| compound | space group | case | method | remark | top zone-centre optical mode [1/cm] | experimental value |
|---|---|---|---|---|---|---|
| palladium silicide | Fm$\bar{3}$m, #225 | - | BLYP | without LO-TO splitting | 256 | - |
| CdY | Pm$\bar{3}$m, #221 | lattice fixed to that of TmCd | LDA | without LO-TO splitting | 135 | - |
| CuPt-ordered GaAlAs2 | R3m | - | GFN1-xTB (tight binding) | without LO-TO splitting | 322 | - |
| lithium lead iodide | Pm$\bar{3}$m, #221 | - | LDA | without LO-TO splitting | 101 | - |
| GeSi$_3$ | P$\bar{4}$m2, #115 | - | PBE | without LO-TO splitting | 478 | Si0.75Ge0.25 (diamond-type random alloy, Fd-3m): highest zone-centre phonon 502 cm⁻¹ (film, 300 K, Raman scattering) |
| Ba$_2$BiO$_6$Ta | Pmm2, #25 | - | PBEsol | without LO-TO splitting | 775 | - |
| Rh$_3$Se$_2$Si$_2$ | R$\bar{3}$m, #166 | - | SevenNet-l3i5 (machine-learned potential) | without LO-TO splitting | 331 | - |
| C$_2$HfNb | P4/mmm, #123 | (001) in-plane biaxial strain of +1.5% | PBEsol | without LO-TO splitting | 638 | - |
| Ag$_2$NiPt | P3m1, #156 | - | SevenNet-0 (machine-learned potential) | without LO-TO splitting | 233 | - |
| B2 GaNi | - | (110) in-plane biaxial strain of -2% | SevenNet-0 (machine-learned potential) | without LO-TO splitting | 232 | - |
| Fe$_3$Rh | Fm$\bar{3}$m, #225 | - | MACE-MPA-0 (machine-learned potential) | without LO-TO splitting | 223 | - |
| Pb2SbNbO6 | Amm2 | - | MACE-MPA-0 (machine-learned potential) | without LO-TO splitting | 774 | - |
| AsB$_2$N | P$\bar{4}$m2, #115 | - | PBE | without LO-TO splitting | 829 | - |
| Sr2CaGa3Sn3H3 | R3 | - | PBEsol | without LO-TO splitting | 1217 | - |
| copper gallium sulfide | P4/mmm, #123 | - | r2SCAN | without LO-TO splitting | 318 | CuGaS2 (chalcopyrite, I-42d): highest zone-centre phonon 372 cm⁻¹ (Raman spectroscopy) |
| cubic boron nitride | - | (001) in-plane biaxial strain of +1% | PBE | without LO-TO splitting | 1015 | unstrained BN (zinc blende (cubic), F-43m): highest zone-centre phonon 1056 cm⁻¹ (Raman scattering) |
| S$_4$SnZr | - | 2D sheet, uniaxial strain ε$_{yy}$ = +1.6%, y in-plane and ⊥ shortest lattice vector | r2SCAN | without LO-TO splitting | 349 | - |
| BrGe$_2$P | - | 2D sheet, in-plane ε$_{xx}$ = ε$_{yy}$ = -1% | MACE-MPA-0 (machine-learned potential) | without LO-TO splitting | 358 | - |
| t-hafnium oxide | - | uniaxially strained by +2% along [001] | LDA | without LO-TO splitting | 688 | unstrained HfO2 (P21/c): highest zone-centre phonon 773 cm⁻¹ (Raman scattering) |
| C$_2$SiTi | P6$_3$mc, #186 | (0001) in-plane biaxial strain of -1.5% | PET-MAD-S 1.6 (machine-learned potential) | without LO-TO splitting | 833 | - |
| tin disulfide | - | 2D sheet, in-plane ε$_{xx}$ = ε$_{yy}$ = +3% | LDA | without LO-TO splitting | 339 | - |
| HgZn4S5 | R3m | - | PET-MAD-S 1.6 (machine-learned potential) | without LO-TO splitting | 335 | - |
| θ-CuGa2 | P4/mmm | +4.5% biaxial strain in the (001) plane, other dimensions held | PBEsol | without LO-TO splitting | 231 | - |
| ScBi2FeO6 | R3 | - | PBEsol | not the ground state; without LO-TO splitting | 633 | - |
| CdI2-type palladium ditelluride | - | - | PET-OMAD-S (machine-learned potential) | without LO-TO splitting | 180 | - |
| GeO$_4$Sn | Cmmm, #65 | (001) in-plane biaxial strain of +2% | rigid-ion Morse (force field) | without LO-TO splitting | 872 | - |
| B$_7$GaN$_4$P$_4$ | Pmm2, #25 | - | PET-MAD-S 1.6+D3(BJ) (machine-learned potential) | without LO-TO splitting | 1305 | - |
| FeLa$_2$O$_6$Ti | P4/mmm, #123 | - | MACE-MPA-0 (machine-learned potential) | without LO-TO splitting | 604 | - |
| SbScSe$_2$Te | P2/m, #10 | - | PET-MAD-S 1.6+D3(BJ) (machine-learned potential) | without LO-TO splitting | 258 | - |
| Hf2GeSn | R3m | - | PET-OMat-S (machine-learned potential) | without LO-TO splitting | 243 | - |
| MgZnO2 | Pmc21 | -2% uniaxial strain along [100] | rigid-ion Morse (force field) | without LO-TO splitting | 647 | - |
| ScPb2TaSe6 | Fm-3m | - | PBEsol | without LO-TO splitting | 286 | - |